Simulation summary

Cd2Be4Se3S3 in P1 by M06-SX -> calculated min. direct gap 3.779 eV
intermetallic Fe4Pt in I4/m, spins up-up-down by LDA -> largest on-site spin moment 2.429 μ_B, energy relative to the FM-initialized state 213.5 meV per Fe atom
intermetallic FeCoPt in Pnma by r2SCAN -> E_form -0.13 eV/atom
cobalt nickel indium antimonide CoNiInSb in Pmn2_1 by PBEsol -> density of states within about 0.2 eV of the Fermi energy 0.662 states/eV per atom
lanthanum copper germanide LaCuGe in P6_3/mmc by MACE-MPA-0 (machine-learned potential) -> E_form -0.68 eV/atom
MoV3S4Se4 in P3m1 by rev-vdW-DF2 -> E_form -0.80 eV/atom
BaPtO3 in P6322 by TASK (remark: doubtful: the result may have an error that comes from the set-up or the analysis) -> me* 2.06 m_0
intermetallic Ta2Ru4CoNi in P4/mmm, -3% uniaxial strain along [001] by r2SCAN -> volume 13.6 Å³/atom
lutetium chromium aluminum oxide LuCr2AlO6 in R3 by TASK -> net spin moment 0.60 μB per atom
Si4NbC3N2 in R-3m by r2SCAN -> ρ 4.964 g/cm³, average nearest-neighbour interatomic distance 1.963 Å, lattice parameter along the a axis 2.883 Å, unit-cell edge length c 37.56 Å, average of the 6 shortest interatomic distances from the Si site 2.032 Å
intermetallic V2ZrCo3 in P4/mmm by r2SCAN (remark: doubtful) -> bulk modulus B 176 GPa
Fe5Co4Si3 in Imm2 by r2SCAN -> E_form -0.37 eV/atom
intermetallic CoNi2Rh3Al6 in Pm by MACE-MPA-0 (machine-learned potential) -> G_VRH 87.89 GPa, Young's modulus (Voigt–Reuss–Hill average) 227.9 GPa, νH 0.296, vL (polycrystal) 6.585 km/s, vt (polycrystal) 3.542 km/s, Debye temperature ΘD from the average sound velocity 503.6 K
iron palladium nickel silicide Fe2Pd5Ni2Si in P4/mmm by PBEsol -> volume 13.1 Å³/atom
cadmium mercury zinc selenide Cd3HgZn4Se8 in R3m by PBEsol -> E_form -0.54 eV/atom
W2Fe6SiGe3 in I4mm, +2.4% biaxial strain in the (001) plane by r2SCAN -> density of states within about 0.4 eV of the Fermi energy 0.556 states/eV per atom, avg. in-plane stress (+ = tension) 9.488 GPa
lithium cadmium gallium sulfide LiCd2GaS4 in I-4, on the lattice of LiCd2GaSe4 by PBEsol -> G_VRH 19.91 GPa, Young's modulus (Voigt–Reuss–Hill average) 47.91 GPa, second-order elastic constant C11 45.77 GPa, second-order elastic constant C12 18.46 GPa, second-order elastic constant C13 17.30 GPa
RbCrS2O8 in P-3 by PBEsol -> wavenumber of the lowest-lying optical phonon at the Brillouin zone centre (negative if imaginary) 70.42 cm⁻¹
intermetallic LiAl2 in Fm-3m by LDA -> E_form 0.17 eV/atom
tantalum niobium silicide TaNb2Si6 in P1 by r2SCAN+rVV10 -> calculated energy band gap 0.00 eV
C6H8Al2O4 in P-1, -1% uniaxial strain along [001] by PET-OMat-S+D3(BJ) (machine-learned potential) -> volume 9.4 Å³/atom
Y4FeRuCo2 in Pm by r2SCAN -> density of states within about 0.2 eV of the Fermi energy 0.785 states/eV per atom, spin polarization near EF -38.47 %, largest on-site spin moment 2.185 μ_B
CBr4 in Fdd2 by r2SCAN+D3(BJ) -> volume 31.3 Å³/atom; vs lab value: CBr4 (C2/c): volume = 31.88 Å³/atom (diffraction)
intermetallic MgLa2NiIn in P4/mmm by LDA -> density of states within about 0.2 eV of the Fermi energy 0.814 states/eV per atom